DFT results

compound; space group; functional; result; observed
Mo2BiTlO8; Pccm; r²SCAN; ΔHf -1.86 eV per atom; -
β-FeB; Pnma; r²SCAN; ΔHf -0.25 eV per atom; formation enthalpy -71.2 kJ/mol, or -0.369 eV/atom (powder, 298 K)
Ag2SrBaRb4; P3m1; r²SCAN; "volumetric mass density 2.54 g cm⁻³; E_hull (compound itself excluded from the hull) 42 meV atom⁻¹; cohesive energy per atom 1.67 eV per atom; Fermi-level density of states 0.66 per eV per atom"; -
PtTe2; P-3m1; GGA-PBEsol; "λ⟨ω²⟩ 66 meV²; logarithmic average phonon frequency ω_log 12.2 meV"; -
LiSi; I41/a; r²SCAN; incompressibility 56 GPa; -
wolframite-type scandium orthotantalate; -; r2SCAN+rVV10; electron effective mass m* 2.33 m_e; -
TaSr2SbO6; C2/m; r²SCAN; magnetic moment 0.00 μB per atom; -
Cs2SnGeI6; Cm; r2SCAN with spin-orbit coupling; "Rashba parameter at the conduction band minimum (r2SCAN) 2.25 eV Å; uniaxial spin fraction at the CB edge (r2SCAN) 82 %; overall single-axis fraction of the CBM spin texture (r2SCAN) 70 %; valence-band-edge valley splitting calculated with r²SCAN 0.000 meV"; -
Tl7Tm; Im-3m; r²SCAN; mean atomic volume 28.3 A^3/atom; -
2H-NbLiS2; -; r2SCAN+rVV10; mean atomic volume 15.7 A^3/atom; volume 15.49 Å³/atom (diffraction)
Nb2SrBaO6; Fm-3m; r²SCAN; "smallest principal plasma frequency ħω_p 4.74 eV; α_sol (flat surface) 36 %; Q_LSP (−ε′/ε″) at 633 nm 4.27; spectral reflectance at 633 nm 80 %; visible light transmission (VLT) at 10 nm film thickness 97 %; polarization-dependent reflectance difference (633 nm) 0 points"; -
AuLiAs; F-43m; r2SCAN, from the optical spectrum; ħω_p (Drude) 6.18 eV; -